LDA (VWN) gives cubic WP (space group Fm-3m) (at 2.5 GPa) an electronic density of states near the Fermi level (within about 0.2 eV) of 1.063 states/eV per atom. GGA-PBE gives Mg2CdZnO4 (space group Pm) a conduction-band effective mass of 0.25 m_e. GGA-PBE predicts that HfZrC2 (space group R-3m) (-3.6% uniaxial strain along [1-100]) has an atomic volume of 12.5 Å³ per atom. GGA-PBE gives monoclinic HfMoO5 (space group Pm) (-3% uniaxial strain along [100]) a unit-cell parameter a of 3.845 angstrom, a cell length b of 3.801 angstrom, a length of lattice vector c of 6.660 angstrom, a calculated density of 6.115 g/cm³, a mean NN distance of 1.891 angstrom and a min. O–1NN distance of 1.768 angstrom. LDA predicts that TaSi2C3 (space group P3m1) (+1% biaxial strain in the (0001) plane) has an electronic density of states near the Fermi level (within about 0.2 eV) of 0.397 states/eV per atom. r²SCAN predicts that tetragonal NbTiN2 (space group P4/mmm) has an atomic volume of 10.3 Å³ per atom. GGA-PBE gives Bi2RuFeO6 (space group R3) (+1.6% biaxial strain in the (0001) plane, other dimensions held) a mean NN distance of 2.095 angstrom, a min. Fe–1NN distance of 1.996 angstrom and a distance from iron to the furthest atom in its first coordination sphere of 2.247 angstrom. GGA-PBE gives hexagonal TaWCo6 (space group P-6m2) (-0.75% biaxial strain in the (0001) plane) an electronic density of states near the Fermi level (within about 0.2 eV) of 0.901 states/eV per atom. SevenNet-l3i5 (machine-learned potential) gives tetragonal BaPbSn2Se6 (space group P4/mmm) (remark: without LO-TO splitting) a highest optical phonon frequency at Γ of 236 1/cm. GGA-PBE gives monoclinic Hf4Zr2NbN7 (space group C2/m) (+1.5% uniaxial strain along [001]) an electronic density of states near the Fermi level (within about 0.4 eV) of 0.334 states/eV per atom, an E_strain of 2.348 meV/atom and a σ_uniaxial (tensile > 0) of 4.440 GPa. GGA-PBE gives rhombohedral Ag3Cu3Sn2 (space group R3m) an atomic volume of 17.3 Å³ per atom. GGA-PBEsol predicts that cubic Rb4GeS4 (space group P-43m) (-3% biaxial strain in the (001) plane) (remark: doubtful) has a hole effective mass (harmonic mean over directions) of 5.186 m_e. PET-OMat-S (machine-learned potential) predicts that ScSr2TaO6 (space group Pmm2) (+1.5% uniaxial strain along [100], other dimensions held) has an E_strain of 2.827 meV/atom and a σ_uniaxial (tensile > 0) of 4.344 GPa. MACE-MPA-0 (machine-learned potential) gives tetragonal CeO2 (space group P42/mnm) a ΔE vs. anatase of -35.05 meV/atom. GGA-PBE gives tetragonal CrFeB2 (space group I41md) a unit-cell parameter a of 2.930 angstrom, a length of lattice vector c of 15.36 angstrom, a calculated density of 6.524 g/cm³, a mean NN distance of 1.973 angstrom, a min. Fe–1NN distance of 2.148 angstrom and a distance from iron to the furthest atom in its first coordination sphere of 2.226 angstrom. GGA-PBE predicts that a sheet of WS2 (+3% biaxial strain in its plane) has an ionisation energy of 5.36 eV. GGA-PBEsol predicts that cubic CaMg (space group Pm-3m) has an atomic volume of 30.3 Å³ per atom. PET-MAD-S 1.6 (machine-learned potential) gives cubic Zn2Ge (space group Fd-3m) a ΔE_f of 0.25 eV per atom. GGA-PBE predicts that trigonal Ga3Al3N5P (space group P3m1) (+0.5% uniaxial strain along [1-100]) has a unit-cell parameter a of 3.277 angstrom, a length of lattice vector c of 16.17 angstrom, a calculated density of 4.331 g/cm³, a mean NN distance of 1.976 angstrom, a min. P–1NN distance of 2.225 angstrom and a distance from phosphorus to the furthest atom in its first coordination sphere of 2.389 angstrom. r²SCAN gives Mn2RuCoGe2 (space group P-6m2) (remark: doubtful: it includes the strain energy of another functional's geometry) a ΔE_f of -0.15 eV per atom. GGA-PBE gives wurtzite InP a unit-cell parameter a of 4.207 angstrom, a length of lattice vector c of 6.901 angstrom, a calculated density of 4.578 g/cm³, a mean NN distance of 2.578 angstrom, a min. P–1NN distance of 2.578 angstrom and a distance from phosphorus to the furthest atom in its first coordination sphere of 2.587 angstrom. Experimentally, InP (P63mc) has a = 4.142, c = 6.801 Å (nanostructure, X-ray diffraction). Experimentally, InP (cubic, F-43m) has a density of 4.79 g/cm³. GGA-PBEsol predicts that rutile-type TaO2 (remark: doubtful: it includes the strain energy of another functional's geometry) has a ΔE_f of -2.63 eV per atom. LDA gives orthorhombic PtSn4 (space group Ccce) (+1.5% biaxial strain in the (001) plane) a distance from platinum to the furthest atom in its first coordination sphere of 2.792 angstrom and a lattice strain Δd/d_0 of the (001) planes of -1.133 %. HSE gives orthorhombic CaMgSi (space group Pnma) (-2.25% biaxial strain in the (001) plane, other dimensions held) (remark: doubtful: the step to a band edge, which was taken from another method's bands, may not hold here) a computed E_gap of 0.20 eV. As measured, unstrained CaMgSi (Pnma) has a band gap of 0.26 eV (photoemission).